CdGaPSe (R3m) was studied in GAM, where its lowest optical phonon at the zone centre (negative if imaginary) equals 55.30 cm⁻¹.
Within DFT-HSE06, Zr<sub>6</sub>GaSi (Pm-3) is found to have a density of states within about 0.2 eV of the Fermi level of 1.071 states/eV per atom.
L12 NbIr<sub>3</sub> (+3% uniaxial deformation along [111]) was studied in DFT-HSE06, where its volume equals 15 Å³ per atom. Experiment gives unstrained NbIr3 (Pm-3m) a volume of 14.72 Å³/atom (diffraction).
Mg<sub>2</sub>NiCu (Fm-3m) was studied in DFT-PBEsol, where its bulk modulus equals 87 GPa.
CH<sub>3</sub>Cl (Cmc2<sub>1</sub>) (under 3 GPa) was studied in HSE06+D3, where its longest distance from Cl to its first shell of neighbours equals 1.766 Å and its change in volume equals -19.04 %.
Within DFT-r2SCAN, Cd<sub>5</sub>Ag (P4/mmm) is found to have a density of 8.981 g/cm³, a mean distance to the nearest neighbour of 3.027 Å, a lattice constant a of 3.086 Å, a lattice constant c of 13.01 Å and a mean distance from the Cd site to its 12 nearest neighbours of 3.095 Å.
Within DFT-HSE06, GdLaN2 (R-3m) is found to have a largest spin moment on one atom of 7.000 μB.
Within MGGAC, BeCdSn<sub>2</sub>As<sub>4</sub> (I-42m) (remark: doubtful) is found to have a mean electron mass of 0.17 electron masses.
Within DFT-HSE06, TaNiCo<sub>4</sub> (F-43m) is found to have a density of states within about 0.4 eV of the Fermi level of 0.580 states/eV per atom, a spin polarisation near the Fermi level of -47.81 % and a largest spin moment on one atom of 2.098 μB.
Mo<sub>6</sub>PtCu (Pm-3) was studied in DFT (LDA), where its density of states within about 0.2 eV of the Fermi level equals 0.844 states/eV per atom.
Ta<sub>2</sub>AuSi (P4/mmm) was studied in DFT-HSE06, where its lowest optical phonon at the zone centre (negative if imaginary) equals 92.48 cm⁻¹.
Within MGGAC, K<sub>2</sub>ThSnS<sub>4</sub> (P2/m) is found to have a hole mass (harmonic mean over directions) of 0.627 m_e.
Within DFT-r2SCAN, CdZn<sub>3</sub>SeTe<sub>3</sub> (R3m) (under 2 GPa) is found to have a lowest optical phonon at the zone centre (negative if imaginary) of 28.86 cm⁻¹, a mean electronic relative permittivity of 7.450 and a long-wavelength refractive index (mean over directions) of 2.729.
Within DFT-HSE06, KNa<sub>2</sub>BN<sub>2</sub> (I4/mmm) is found to have a calculated band gap of 3.1 eV.
Within DFT-HSE06, triclinic In2AuAlSb2P2 (P1, No. 1) (at the lattice parameters of In2GaAlSb2P2) is found to have a calculated band gap of 0.0 eV.
Within HISS, CdInGa<sub>4</sub> (I-4m2) is found to have a volume of 21 Å³ per atom.